{"compound": "KVO₃", "space_group": "Pbcm, No. 57", "method": "GW (G0W0@r2SCAN)", "theoretical bandgap [eV]": 5.6, "measured": "band gap 3.1 eV (powder, 295 K, diffuse reflectance)"}
{"compound": "Zr3O", "space_group": "C2/m", "method": "DFT-r2SCAN", "weighted surface energy of the Wulff shape [J/m²]": 1.54, "percentage of total facet area from the dominant form in the equilibrium morphology [%]": 34, "Wulff shape flatness": 1.26, "degree of elongation of the equilibrium particle shape": 1, "degree of sphericity of the equilibrium crystal habit": 0.92, "5 nm particle formation energy [eV/atom]": -1.182}
{"compound": "NiIr2Ga2Ge2", "space_group": "P4/mmm", "method": "DFT-r2SCAN", "ρ [g/cm³]": 11.88, "E_coh [eV/atom]": 4.82, "D(EF) [per eV per atom]": 0.509}
{"compound": "CaPbMg₇Si₇F₄₈(0001) slab", "space_group": "R3, No. 146", "method": "DFT-r2SCAN", "surface formation energy [J/m²]": 0.7}
{"compound": "Ni₅PdAl₂", "space_group": "P4/mmm, No. 123", "method": "DFT-r2SCAN", "ΔEf [eV/atom]": -0.4}
{"compound": "Rb2K2OCl2", "space_group": "I4/mmm", "method": "r2SCAN+rVV10", "mean atomic volume [A^3/atom]": 30}
{"compound": "antiperovskite MgCo₃C", "method": "DFT-r2SCAN", "ΔEf [eV/atom]": 0.1}
{"compound": "AcPaHf₂N₄", "space_group": "R3̄m, No. 166", "method": "DFT-r2SCAN", "ρ [g/cm³]": 12.78, "E_compound − E_competing phases [meV atom⁻¹]": 76, "E_coh [eV/atom]": 6.91, "D(EF) [per eV per atom]": 0.46}
{"compound": "In2AlN3", "space_group": "Imm2", "method": "DFT-r2SCAN", "theoretical smallest valence-to-conduction band separation at the same k-point [eV]": 0.92}
{"compound": "zincblende Ge₀.₅Si₀.₅", "method": "r2SCAN+rVV10", "magnetic moment [μB per atom]": 0.0}
{"compound": "CuPTe2", "space_group": "C2/c", "method": "r2SCAN+rVV10", "ρ [g/cm³]": 5.51, "E_coh [eV/atom]": 3.17, "D(EF) [per eV per atom]": 0.023}
{"compound": "NaHoP₄O₁₂", "space_group": "P2₁/c, No. 14", "method": "DFT-r2SCAN", "ΔEf [eV/atom]": -2.7}